First-principles data

1. In6GaN7 [R3], +2.4% uniaxial strain along [1-100]: B3PW91 theoretical energy band gap 0.93 eV
2. zirconium titanium telluride (ZrTiTe$_{4}$) [#10], +2% uniaxial strain along [001]: rev-vdW-DF2 theoretical energy band gap 0.00 eV
3. hafnium oxide (Hf$_{3}$O$_{5}$) [#15], on the lattice of Ti3O5: HSE theoretical energy band gap 0.00 eV
4. C$_{6}$H$_{8}$Cl$_{2}$N$_{2}$Ni [#13]: HSE12s+SOC theoretical energy band gap 4.32 eV
5. CaIr2In2 [I4/mmm], +2% uniaxial strain along [001]: vdW-DF-C09 theoretical energy band gap 0.00 eV
6. L12 Pt3Ga [Pm-3m]: mBEEF theoretical energy band gap 0.00 eV
7. lead hafnium sulfide (PbHfS$_{3}$) [#161], -0.8% biaxial strain in the (0001) plane: LDA theoretical energy band gap 1.02 eV
8. MnNi$_{6}$Ga intermetallic [#123], -2.4% uniaxial strain along [001]: WC theoretical energy band gap 0.00 eV
9. Ag2CuAsO4 [P1]: B1WC theoretical energy band gap 1.04 eV
10. strontium copper manganese germanide (SrCuMnGe$_{2}$) [#119]: vdW-DF theoretical energy band gap 0.00 eV
11. CdBaAsF [#129], -1.5% uniaxial strain along [001]: HSE theoretical energy band gap 1.61 eV
12. SrRuO3 [Pnma], +2.25% shear strain between [010] and [100]: r²SCAN theoretical energy band gap 0.00 eV; vs expt.: unstrained SrRuO3 (Pnma): band gap = 0 eV (a metal, no gap)
13. Ti4NiGaN2 [P-6m2], -1.5% uniaxial strain along [1-100], other dimensions held: PBEsol+DMFT theoretical energy band gap 0.00 eV
14. Hf$_{2}$N$_{2}$Se [#194]: HSE12 theoretical energy band gap 1.70 eV
15. Li$_{3}$AcBi$_{2}$ intermetallic [#164]: N12-SX theoretical energy band gap 0.30 eV
16. Cu2AlBO4 [I-4]: SCAN0 theoretical energy band gap 3.13 eV
17. Hg$_{3}$PbSTe$_{3}$ [#25]: HSE theoretical energy band gap 1.10 eV
18. barium mercury phosphide (Ba$_{2}$HgP$_{2}$) [#36]: HSEsol theoretical energy band gap 0.90 eV
19. wolframite-type TaScO$_{4}$ [#13]: M06-HF theoretical energy band gap 12.83 eV
20. indium gallium aluminum phosphide (In$_{3}$Ga$_{4}$AlP$_{8}$) [#6]: GW (G0W0@r2SCAN) theoretical energy band gap 1.85 eV
21. Zr2Ir2Zn [P4/mbm]: r²SCAN theoretical energy band gap 0.00 eV
22. silver gold mercury sulfide (AgAu$_{3}$Hg$_{4}$S$_{4}$) [#2], +3% biaxial strain in the (100) plane: r²SCAN theoretical energy band gap 0.72 eV
23. strontium yttrium sulfide (SrY$_{2}$S$_{3}$) [#164], P3m1 order with 33% unlike pairs: HSEsol theoretical energy band gap 0.00 eV
24. C$_{6}$H$_{9}$N$_{3}$Te$_{2}$ [#4]: TASK theoretical energy band gap 1.93 eV